First-principles data

SbSeBr (P21/m) / r2SCAN+D4 / E_f: -0.47 eV atom⁻¹
PdSn2 (Fm-3m) / GGA-PBEsol / E_f: -0.41 eV atom⁻¹; vs lab value: PdSn2 (I41/acd): formation enthalpy -150 kJ/mol (at 300 K, by direct drop calorimetry)
BaBi(BO3)(TeO3) (R3) / r2SCAN meta-GGA / E_f: -1.93 eV atom⁻¹
AlSi29C29N (Cm) / r2SCAN meta-GGA / E_f: -0.32 eV atom⁻¹
ScHf6TiN10 (P-1) / r2SCAN meta-GGA / E_f: -1.84 eV atom⁻¹
TaWC2 (P63/mmc) / r2SCAN meta-GGA / E_f: -0.24 eV atom⁻¹
TaNi2Pt (I4/mmm) / r2SCAN meta-GGA / E_f: -0.48 eV atom⁻¹
Lu2NiGe6 (C2/m) / BEEF-vdW / E_f: -0.43 eV atom⁻¹
Cs3KAu4 (P4/mmm) / r2SCAN+rVV10 / E_f: -0.30 eV atom⁻¹
La3AlO6 (Pnma) / HSE06 hybrid DFT / E_f: -3.42 eV atom⁻¹
Ta6Ru6AsTe23 (Cm) / r2SCAN meta-GGA / E_f: -0.39 eV atom⁻¹
Tl2AgAuHfTe4 (Pccm) / r2SCAN meta-GGA / E_f: -0.48 eV atom⁻¹
HfTaSi (P-62m) / r2SCAN meta-GGA / E_f: -0.65 eV atom⁻¹
Zr6C5As2 (P-3m1) / r2SCAN meta-GGA / E_f: -0.90 eV atom⁻¹
LaNi3 (R-3m) / r2SCAN+rVV10 / E_f: -0.26 eV atom⁻¹; vs lab value: formation enthalpy -84.1 kJ/mol
PtRuP8F24 (C2) / HSE06+D3 / E_f: -2.37 eV atom⁻¹
HgCdTa2O7 (Imma) / HSE06 hybrid DFT / E_f: -2.17 eV atom⁻¹
K4Hf3Ti9N16 (P4mm) / r2SCAN meta-GGA / E_f: -1.54 eV atom⁻¹
GdAg4Ir3(SO4)8 (C2/m) / r2SCAN meta-GGA / E_f: -1.27 eV atom⁻¹
HgPtS2 (P21/c) / r2SCAN+rVV10 / E_f: -0.37 eV atom⁻¹
Zn2GaO2(BO3) (Pbam) / r2SCAN meta-GGA / E_f: -2.03 eV atom⁻¹
Sn6Nb5Se16 (C2) / r2SCAN+rVV10 / E_f: -0.76 eV atom⁻¹
W4O3TeF16 (P1) / r2SCAN meta-GGA / E_f: -2.63 eV atom⁻¹
Ac2ZnO4 (P42/ncm) / HSE06 hybrid DFT / E_f: -2.83 eV atom⁻¹
Ni5Be4Si2 (Immm) / DFT-LDA / E_f: -0.51 eV atom⁻¹
Ta43Se7S10 (C2/m) / r2SCAN+rVV10 / E_f: -0.53 eV atom⁻¹
zinc hexafluorostannate (R-3) / r2SCAN meta-GGA / E_f: -2.69 eV atom⁻¹
YBe2F7 (Pa-3) / GGA-PBEsol / E_f: -3.60 eV atom⁻¹
GeTeO4 (P21/m) / r2SCAN+D4 / E_f: -1.41 eV atom⁻¹
CsLa2CuSe4 (Cmcm) / r2SCAN+rVV10 / E_f: -1.83 eV atom⁻¹
Pt5Te7 (P3m1) / r2SCAN+D4 / E_f: -0.33 eV atom⁻¹
rocksalt lanthanum monoxide (Fm-3m) / r2SCAN meta-GGA / E_f: -3.06 eV atom⁻¹